DFT results

NiAgB2Br8 (space group P-3m1)
functional: vdW-DF-C09
remark: doubtful: it includes the strain energy of another functional's geometry
formation enthalpy: -0.47 eV per atom

Ni2AuAl (space group P4/mmm)
functional: DFT (LDA)
average DOS within approximately ±0.2 eV of the Fermi level: 0.500 states/eV per atom
⟨v_F⟩: 4.988 10⁵ m/s

sodium bismuth titanate (space group R3), (0001) in-plane biaxial strain of +1.2%
functional: DFT-r2SCAN
remark: doubtful
average electron effective mass: 1.61 m_e

tungsten diarsenide (space group I4/mcm)
functional: SCAN
formation enthalpy: 0.18 eV per atom

VSn2PtS8 (space group P-3m1), using the VSn2PtSe8 cell parameters
functional: r2SCAN+SOC
average DOS within approximately ±0.4 eV of the Fermi level: 0.272 states/eV per atom
largest atomic spin magnetic moment: 1.585 μ_B
largest magnitude of the atomic orbital moment μ_L: 0.027 μ_B

C2H2N4O12 (space group P21/c), +2.4% biaxial strain in the (010) plane, other dimensions held
functional: HSE06+D3(BJ)
calculated band gap: 6.00 eV

NiZn3 (space group I4/mmm)
functional: revTPSS
average DOS within approximately ±0.2 eV of the Fermi level: 0.280 states/eV per atom
⟨v_F⟩: 8.076 10⁵ m/s

LiCd2InSe4 (space group I-42m), (001) in-plane biaxial strain of -1.5%
functional: DFT-PBEsol
atomic volume: 26.8 A^3/atom

Ge4STe3 (space group R3m), (0001) in-plane biaxial strain of +1%
functional: DFT-HSE06
atomic volume: 26.5 A^3/atom

YScSe2O6F2 (space group Pm), (010) in-plane biaxial strain of -0.8%
functional: GLLB-SC
calculated band gap: 6.20 eV

Na2Bi2O2SSe (space group Cm)
functional: DFT-PBEsol
remark: doubtful: it relaxed to a cell whose proportions differ from the given one's by over 8%
atomic volume: 18.9 A^3/atom

SnGeSe2 (space group Pm), uniaxial strain ε = +0.75% along [010]
functional: r2SCAN+rVV10
maximum first-shell Se–neighbour separation r_max: 2.783 Å
⟨ε_⊥⟩: -0.328 %

NaLi2MoO4 (space group I-42m)
functional: DFT-r2SCAN
lattice parameter a: 5.225 Å
lattice parameter c: 6.735 Å
density ρ: 3.555 g cm⁻³
avg. NN distance r_NN: 1.940 Å

C46H26Br6N8O12 (space group P-1), at 3 GPa
functional: r2SCAN0
calculated band gap: 2.98 eV

C16H8N2 (space group P-1), at 2 GPa
functional: r2SCANh
calculated minimum vertical band gap: 2.018 eV

C2H6Br5SeTa (space group Cmc2_1)
functional: r2SCAN+D3(BJ)
remark: without LO-TO splitting
highest Γ-point phonon frequency: 3183 cm⁻¹

Ni3GeSi2 (space group Pmm2), +6.75% [001]/[100] shear strain
functional: LAK
average DOS within approximately ±0.4 eV of the Fermi level: 0.283 states/eV per atom

Zn8SeTe7 (space group Pmm2)
functional: GLLB-SC
average electron effective mass: 0.11 m_e

SrPtH4 (space group Immm), +3.38% [001]/[100] shear strain
functional: DFT-HSE06
calculated band gap: 2.48 eV

Al3Cu3SeS5 (space group P31m), on the lattice of Sc3Cu3SeS5
functional: DFT-HSE06
calculated minimum vertical band gap: 2.262 eV
orientationally averaged effective hole mass (harmonic average): 0.919 m_e

C26H10F4S4 (space group P21/c), at 1.5 GPa
functional: r2SCAN+rVV10
remark: doubtful: the k-points may have missed a band edge, or a crossing of bands
orientationally averaged effective hole mass (harmonic average): 4.183 m_e

wurtz-stannite MgCu2SiSe4, uniaxial strain ε = +0.5% along [010]
functional: DFT-PBEsol
atomic volume: 21.7 A^3/atom
lab value: unstrained MgCu2SiSe4 (Pmn21): volume 21.98 Å³/atom (293 K, diffraction)

Fe2MnNiGe8 (space group Immm)
functional: DFT-PBEsol
atomic volume: 16.5 A^3/atom

Ba2GdReO6 (space group Fm-3m)
functional: PBE+U
lattice parameter a: 8.516 Å